When MgLi2Sn [Fm-3m] is calculated with LDA, the minimum optical phonon frequency ω_min at the Γ point (imaginary modes negative) is 147.3 cm^-1.
We ran PBEsol on HfTiSe4 [Pc] and found that its minimum optical phonon frequency ω_min at the Γ point (imaginary modes negative) is 61.98 cm^-1.
When YAlO3 [R-3c] (+3% biaxial strain in the (0001) plane, other dimensions held) is calculated with PBE, the minimum optical phonon frequency ω_min at the Γ point (imaginary modes negative) is -29.37 cm^-1, the average high-frequency dielectric constant is 4.274, the static refractive index n(0) averaged over directions is 2.067 and the birefringence (ne − no) is -0.060. As measured, unstrained YAlO3 (Pnma) has a size of the birefringence of 0.017 (single crystal, at 589 nm). As measured, unstrained YAlO3 (orthorhombic distorted perovskite (Pbnm), Pnma) has an electronic permittivity of 3.677 (single crystal, along a, 300 K, spectroscopic ellipsometry). As measured, unstrained YAlO3 (perovskite) has a refractive index of 1.94 (emission peak 347 nm).
When Sc3In2N5 [I4/mmm] (+1% biaxial strain in the (001) plane) is calculated with PET-MAD-S 1.6 (machine-learned potential), the minimum optical phonon frequency ω_min at the Γ point (imaginary modes negative) is 113.2 cm^-1.
We ran PET-MAD-S 1.6 (machine-learned potential) on CuTlSn₂P₄ [I-4] and found that its minimum optical phonon frequency ω_min at the Γ point (imaginary modes negative) is 67.80 cm^-1.
When TiMoCoPt [F-43m] is calculated with PBE (remark: not the ground state), the minimum optical phonon frequency ω_min at the Γ point (imaginary modes negative) is 143.4 cm^-1.
When NaAgBr₂ [P4/mmm] (on the lattice of NaAgCl2) is calculated with PBEsol, the minimum optical phonon frequency ω_min at the Γ point (imaginary modes negative) is 19.25 cm^-1, the average high-frequency dielectric constant is 5.099, the static refractive index n(0) averaged over directions is 2.258 and the birefringence (ne − no) is 0.007.
We ran SevenNet-0 (machine-learned potential) on Gd2CuS4 [I4/mmm] and found that its minimum optical phonon frequency ω_min at the Γ point (imaginary modes negative) is -108.0 cm^-1.
When SnGeSi3 [R3m] is calculated with MACE-MPA-0 (machine-learned potential), the minimum optical phonon frequency ω_min at the Γ point (imaginary modes negative) is 47.57 cm^-1.
When a sheet of WSSe (+0.75% biaxial strain in its plane) is calculated with PBE, the minimum optical phonon frequency ω_min at the Γ point (imaginary modes negative) is 185.4 cm^-1.
When TaAs [I41md] (-1.5% biaxial strain in the (110) plane) is calculated with PBEsol, the minimum optical phonon frequency ω_min at the Γ point (imaginary modes negative) is 125.2 cm^-1.
When ThCN [C2/m] (-2% biaxial strain in the (100) plane) is calculated with r²SCAN, the minimum optical phonon frequency ω_min at the Γ point (imaginary modes negative) is 92.78 cm^-1, the average high-frequency dielectric constant is 6.663 and the static refractive index n(0) averaged over directions is 2.581.
When Si3Ge2Sn [P3m1] is calculated with GFN1-xTB (tight binding), the minimum optical phonon frequency ω_min at the Γ point (imaginary modes negative) is 39.12 cm^-1.
We ran MACE-MPA-0 (machine-learned potential) on ordered CrP₀.₅As₀.₅ [Pmn2₁] and found that its minimum optical phonon frequency ω_min at the Γ point (imaginary modes negative) is 123.9 cm^-1.
We ran PBEsol on fluorite-type PtSn2 [Fm-3m] (-1.6% biaxial strain in the (001) plane) and found that its minimum optical phonon frequency ω_min at the Γ point (imaginary modes negative) is 133.8 cm^-1.
We ran PET-OMAD-S (machine-learned potential) on Au₈S [F-43m] and found that its minimum optical phonon frequency ω_min at the Γ point (imaginary modes negative) is -41.42 cm^-1.
When InGa₃As₂Sb₂ [P3m1] (+1.6% biaxial strain in the (0001) plane) is calculated with PET-MAD-S 1.6 (machine-learned potential), the minimum optical phonon frequency ω_min at the Γ point (imaginary modes negative) is 34.65 cm^-1.
We ran PBEsol on ordered MgS₀.₂₅Se₀.₇₅ [P-6m2] and found that its minimum optical phonon frequency ω_min at the Γ point (imaginary modes negative) is 67.17 cm^-1, its average high-frequency dielectric constant is 5.020, its static refractive index n(0) averaged over directions is 2.240 and its birefringence (ne − no) is 0.182.
We ran PBEsol on spinel Hf₃N₄ and found that its minimum optical phonon frequency ω_min at the Γ point (imaginary modes negative) is 66.93 cm^-1 and its birefringence (ne − no) is 0.000.
We ran EAM (force field) on Co₉Ag [Amm2] and found that its minimum optical phonon frequency ω_min at the Γ point (imaginary modes negative) is 119.3 cm^-1.
When PbLi2Sn [Fm-3m] is calculated with LDA, the minimum optical phonon frequency ω_min at the Γ point (imaginary modes negative) is 16.70 cm^-1.
When Mo₂RhNiAl₄ [R-3m] is calculated with MACE-MPA-0 (machine-learned potential), the minimum optical phonon frequency ω_min at the Γ point (imaginary modes negative) is 90.49 cm^-1.
We ran PBE on ordered Mg₀.₇₅Zn₀.₂₅O [Pm-3m] (-0.5% uniaxial strain along [110]) and found that its minimum optical phonon frequency ω_min at the Γ point (imaginary modes negative) is 176.6 cm^-1, its average high-frequency dielectric constant is 3.719 and its static refractive index n(0) averaged over directions is 1.928.
When trigonal Te [P3121] (+1.5% uniaxial strain along [1-100]) is calculated with PET-OMAD-S (machine-learned potential), the minimum optical phonon frequency ω_min at the Γ point (imaginary modes negative) is 70.03 cm^-1.
We ran SevenNet-l3i5+D3(BJ) (machine-learned potential) on As₂Te₂S [R3m] and found that its minimum optical phonon frequency ω_min at the Γ point (imaginary modes negative) is -75.91 cm^-1.
We ran SevenNet-0 (machine-learned potential) on ZrSn2HfO8 [I-4] and found that its minimum optical phonon frequency ω_min at the Γ point (imaginary modes negative) is -26.52 cm^-1.
When a sheet of NbSe₂ (+3.6% biaxial strain in its plane) is calculated with PBE, the minimum optical phonon frequency ω_min at the Γ point (imaginary modes negative) is 112.1 cm^-1.
When half-Heusler LiZnAs [F-43m] is calculated with MACE-MPA-0 (machine-learned potential), the minimum optical phonon frequency ω_min at the Γ point (imaginary modes negative) is 162.7 cm^-1.
We ran MACE-MPA-0 (machine-learned potential) on MoPb2 [I4/mmm] and found that its minimum optical phonon frequency ω_min at the Γ point (imaginary modes negative) is 87.11 cm^-1.
When GeSi₂ [I-4m2] (+1% biaxial strain in the (001) plane) is calculated with GFN1-xTB (tight binding), the minimum optical phonon frequency ω_min at the Γ point (imaginary modes negative) is 83.55 cm^-1.
We ran PET-OMAD-S (machine-learned potential) on Ti₂W₃Cu [C2] and found that its minimum optical phonon frequency ω_min at the Γ point (imaginary modes negative) is 35.06 cm^-1.
When thorutite (ThTi₂O₆) (+3% uniaxial strain along [001]) is calculated with SevenNet-l3i5 (machine-learned potential), the minimum optical phonon frequency ω_min at the Γ point (imaginary modes negative) is 100.0 cm^-1.